Ti₂N₂O (Cmc2₁) / PBEsol / volume: 16.3 Å³/atom
Mg4As2O9 (P-3) / SevenNet-0 (machine-learned potential) / volume: 10.2 Å³/atom
ordered Sn₀.₂₅Si₀.₇₅ (Fmm2), +3.6% shear strain between [100] and [001] / LDA / energy relative to the unstrained cell: 4.088 meV/atom / shear stress: 1.525 GPa
T-lanthanum cuprate (I4/mmm) / r2SCAN / lattice constant a: 3.783 Å / lattice constant c: 13.17 Å / density: 7.146 g/cm³ / mean distance to the nearest neighbour: 2.138 Å / shortest distance from La to its first shell of neighbours: 2.322 Å / longest distance from La to its first shell of neighbours: 2.322 Å; vs lab value: a = 3.778, c = 13.093 Å (tetragonal K2NiF4 type); La2CuO4 (Cmce): density = 7.03 g/cm³ (single crystal, annealed in N2)
AlTaO₄ (aluminium tantalate) (Cmmm) / PBE / energy relative to the C2/m structure: 66.80 meV/atom
KLaPt₂Sb₂ (Pmm2), -1.5% biaxial strain in the (001) plane / PBE / longest distance from K to its first shell of neighbours: 3.514 Å / strain normal to the (001) plane: 1.383 %
L12 Pt₃Fe / PBEsol (remark: not the ground state) / density of states within about 0.2 eV of the Fermi level: 1.133 states/eV per atom / mean Fermi velocity: 2.985 10⁵ m/s / spin polarisation near the Fermi level: -35.67 % / largest spin moment on one atom: 3.271 μB; vs lab value: ordered moment = 3.3 μB (for Fe, neutron diffraction)
Cr₄Hf₂Si₅ (Ibam) / PBE / energy of formation: -0.54 eV/atom
W2MoO9 (Cmmm), -1.5% biaxial strain in the (001) plane / PBEsol / energy relative to the unstrained cell: 10.60 meV/atom / mean in-plane stress, positive in tension: -7.301 GPa
hexagonal boron nitride, +1% biaxial strain in the (0001) plane / rVV10 / energy relative to the unstrained cell: 5.756 meV/atom / mean in-plane stress, positive in tension: 9.841 GPa
ordered W₀.₅Mo₀.₅S₁.₅Se₀.₅ (P3m1), -2.25% biaxial strain in the (0001) plane, other dimensions held / PBE+D3(BJ) / mean distance to the nearest neighbour: 2.411 Å / shortest distance from S to its first shell of neighbours: 2.390 Å / longest distance from S to its first shell of neighbours: 2.391 Å
Pb2LaNbO6 (Fm-3m) / SevenNet-l3i5 (machine-learned potential) / lowest optical phonon at the zone centre (negative if imaginary): -206.9 cm⁻¹
shandite-type Co₃In₂S₂, +2.25% shear strain between [0001] and [11-20] / RPBE / density of states within about 0.2 eV of the Fermi level: 0.697 states/eV per atom
TaVN₂ (P3m1) / PBE / density of states within about 0.2 eV of the Fermi level: 0.436 states/eV per atom / mean Fermi velocity: 2.530 10⁵ m/s
GeBi₂S₂Te₂ (Imm2), at 1.5 GPa / PBEsol / calculated band gap: 0.00 eV
ordered CaMg₀.₅Cd₀.₅NI (Cmm2) / PBEsol / lattice constant a: 7.624 Å / lattice constant b: 7.979 Å / lattice constant c: 6.695 Å / density: 4.067 g/cm³ / mean distance to the nearest neighbour: 2.344 Å
Mg2SnSiN4 (C2), +3.6% biaxial strain in the (001) plane / r2SCAN / longest distance from Mg to its first shell of neighbours: 2.178 Å / strain normal to the (001) plane: -2.982 %
VO₂ (vanadium dioxide), 2D form, on the lattice of NbO2 / LDA / density of states within about 0.2 eV of the Fermi level: 0.822 states/eV per atom / largest spin moment on one atom: 0.000 μB / spin polarisation near the Fermi level: -35.09 %
Se₃Cl₂ (P2₁/c) / r2SCAN+D3(BJ) / density: 3.902 g/cm³ / mean distance to the nearest neighbour: 2.301 Å / lattice constant a: 6.969 Å / lattice constant b: 7.952 Å / lattice constant c: 10.85 Å / β of the conventional cell: 119.3 °
Co3Ag3Sn2 (R3m) / LDA / density of states within about 0.2 eV of the Fermi level: 0.992 states/eV per atom / spin polarisation near the Fermi level: -56.13 % / largest spin moment on one atom: 1.473 μB
Ga₄NAs₃ (Cmmm), at 8 GPa / PBE / longest distance from Ga to its first shell of neighbours: 2.751 Å / change in volume: -8.801 %
AlB2-type TaB2 (P6/mmm) / PW91 / volume: 9.3 Å³/atom; vs lab value: volume = 8.90 Å³/atom (diffraction)
CaPdCdGa₂ (P4/nmm) / rev-vdW-DF2 (remark: doubtful: it includes the strain energy of another functional's geometry) / energy of formation: -0.53 eV/atom
MgGeN2 (P3m1) / LDA / mean electron mass: 0.14 m_e